compound  space group  system  method  remark  result  lab value
Ti3V2C3N2  I4/mmm  -  DFT-HSE06  -  density of states within about 0.2 eV of the Fermi level 0.330 states/eV per atom  -
IrMoNb2  P4/mmm  -  DFT (LDA)  -  density of states within about 0.2 eV of the Fermi level 0.729 states/eV per atom; mean Fermi velocity 4.147 10⁵ m/s  -
Fe2NbTi3  P4/mmm  -  HISS  -  density of states within about 0.2 eV of the Fermi level 0.336 states/eV per atom  -
Ni7VGe2  I4/mmm  at 2 gigapascals  optB88-vdW  -  density of states within about 0.2 eV of the Fermi level 0.464 states/eV per atom  -
PdNSe2F6  Cmmm  -  HSE06+D3(BJ)  doubtful: the k-mesh, or the interpolation on it, may be too coarse  density of states within about 0.2 eV of the Fermi level 0.055 states/eV per atom  -
L10 NiFe  P4/mmm  +2.4% strain along the [001] axis, no transverse cell relaxation  DFT-PBEsol  -  density of states within about 0.2 eV of the Fermi level 0.644 states/eV per atom; mean Fermi velocity 4.454 10⁵ m/s; spin polarisation near the Fermi level -36.19 %; largest spin moment on one atom 2.588 μB; energy relative to the unstrained cell 5.828 meV/atom; uniaxial stress, positive in tension 7.508 GPa  unstrained NiFe (alloy, Fm-3m): ordered moment 2.6 μB (for Fe, neutron diffuse scattering)
Nb5W4Co  P4/mmm  -  DFT-PBEsol  not the ground state; doubtful  density of states within about 0.2 eV of the Fermi level 0.790 states/eV per atom  -
Hf5Mg  P-62m  lattice parameters set to MgAg5 values  DFT-HSE06  -  density of states within about 0.2 eV of the Fermi level 0.470 states/eV per atom  -
SnHgMg2Se4  Pmm2  -  DFT-r2SCAN  -  density of states within about 0.2 eV of the Fermi level 0.186 states/eV per atom; shear modulus (Hill average) 29.07 GPa; Young's modulus (Hill average) 75.16 GPa; Poisson's ratio (Hill average) 0.293; longitudinal speed of sound in a polycrystal 4.021 km/s; transverse speed of sound in a polycrystal 2.177 km/s  -
hexagonal close-packed Ni  -  (10-10)-plane biaxial strain: -3%  DFT (LDA)  -  density of states within about 0.2 eV of the Fermi level 1.907 states/eV per atom; mean Fermi velocity 1.953 10⁵ m/s; spin polarisation near the Fermi level -81.45 %; largest spin moment on one atom 0.604 μB; energy relative to the unstrained cell 25.89 meV/atom; mean in-plane stress, positive in tension -13.69 GPa  unstrained Ni (Fm-3m): ordered moment 0.62 μB (for Ni, neutron scattering)
Co4PtNi3  C2/m  -  DFT-PBEsol  -  density of states within about 0.2 eV of the Fermi level 1.151 states/eV per atom; spin polarisation near the Fermi level -69.62 %; largest spin moment on one atom 1.829 μB  -
Ni5Ir  P-62m  (0001)-plane biaxial strain: +1.5%  DFT-HSE06  -  density of states within about 0.2 eV of the Fermi level 0.362 states/eV per atom; spin polarisation near the Fermi level -44.68 %; largest spin moment on one atom 1.002 μB  -